First-principles data

SiO2 (Fd-3m) by DFT-LDA => volume 16.8 Å³/atom; vs experimental value: volume 15.04 Å³/atom (diffraction)
B3Al4As6Bi (Imm2) by r²SCAN => volume 19.8 Å³/atom
W2RuCo5 (Amm2), -3% [010] uniaxial strain by r²SCAN => volume 11.6 Å³/atom
BaSrPbRuO6 (F-43m) by HSE (remark: not the ground state) => volume 14.5 Å³/atom
ScPt2Co (P4/mmm) by DFT-LDA => volume 14.1 Å³/atom
TiMo3Ge8 (Pm) by r²SCAN => volume 15.9 Å³/atom
CsTlVF2Br4 (I-4m2) by HSE => volume 31.8 Å³/atom
CuCaAlSe3 (Cm) by SevenNet-l3i5 (machine-learned potential) => volume 25.9 Å³/atom
CuBC4N4 (P-43m), under biaxial strain of -2% in the (110) plane by TM => volume 15.6 Å³/atom
In3GaBP5 (R3m) by GGA-PBEsol => volume 21.5 Å³/atom
CdI2-type FeBr2, parallel spins by r²SCAN+rVV10 => volume 24.6 Å³/atom; vs experimental value: FeBr2 (P-3m1): volume 25.63 Å³/atom (293 K, diffraction)
MoCuO4 (Cmmm) by MACE-MPA-0 (machine-learned potential) => volume 11.9 Å³/atom; vs experimental value: MoCuO4 (P-1): volume 11.13 Å³/atom (diffraction)
La2Pt3Hg3 (Amm2) by r²SCAN => volume 23.1 Å³/atom
Mn5Ge (R32) by MACE-MPA-0 (machine-learned potential) (remark: not the ground state) => volume 11.4 Å³/atom
Y5Ti3N8 (R-3m), +0.8% [1-100] uniaxial strain by HSE => volume 12.3 Å³/atom
Ni2Ge (P-62m), under biaxial strain of +1% in the (0001) plane by PET-OMat-S (machine-learned potential) => volume 12.0 Å³/atom